Calculated properties

Within hybrid DFT (HSE06), Sb at the N position (site 2 of 4) in ordered Ga2.5Al0.5N2As (space group No. 8) (1 out of 12) is found to have a theoretical energy of the lowest unoccupied state relative to the highest occupied state of 0.000 eV.
Ba2H2BrCl3 (space group Pm) was studied in evGW@r2SCAN, where its theoretical band gap equals 8.45 eV.
Zn2Lu2AlGaSe2Te6 (space group P1) was studied in SevenNet-l3i5 (machine-learned potential), where its atomic volume equals 33.1 A^3/atom.
A freestanding sheet of ordered InSe0.75S0.25 was studied in r2SCAN+D3(BJ), where its theoretical band gap equals 2.00 eV.
Co2ZrY (110) (space group No. 123) (film thickness 6.8 Å) was studied in DFT (r2SCAN) (remark: doubtful), where its vacuum work function equals 3.69 eV.
Within r2SCAN+SOC, the (10-10) surface of La2PdAl6 (space group P-3m1) (10.5 Å film) is found to have a near-Fermi-level density of states (DOS, window half-width ≈ 0.2 eV) of 0.436 states/eV per atom.
Within r2SCAN+SOC, Sn2CuAuPd (space group No. 156) (remark: doubtful: it includes the strain energy of another functional's geometry) is found to have a ΔE_f of -0.16 eV/atom.
Ni2WTiSi2 (100) (space group No. 11) (film thickness 12.1 Å) was studied in optB86b-vdW (remark: doubtful: it includes the strain energy of another functional's geometry), where its surface energy γ equals 2.98 J m-2.
Within DFT (r2SCAN), SnGaIrCa (110) (space group No. 36) (film thickness 11.8 Å) (remark: doubtful) is found to have a near-Fermi-level density of states (DOS, window half-width ≈ 0.2 eV) of 0.405 states/eV per atom.
Ga5Mn2 (space group No. 127) was studied in DFT (r2SCAN), where its near-Fermi-level density of states (DOS, window half-width ≈ 0.4 eV) equals 0.372 states/eV per atom, its spin polarisation near the Fermi level equals 9.11 % and its maximum local spin moment equals 2.940 μ_B. When it is measured, the ordered moment is 1.777 μB (for Mn, neutron diffraction).
Within DFT (PBEsol), ordered Ga0.8Al0.2Sb (space group No. 119) is found to have a ΔE_f of -0.12 eV/atom.
Within DFT (r2SCAN), BaMoSbO6 (space group P312) is found to have a length of lattice vector a of 5.373 Å and a unit-cell parameter c of 5.632 Å.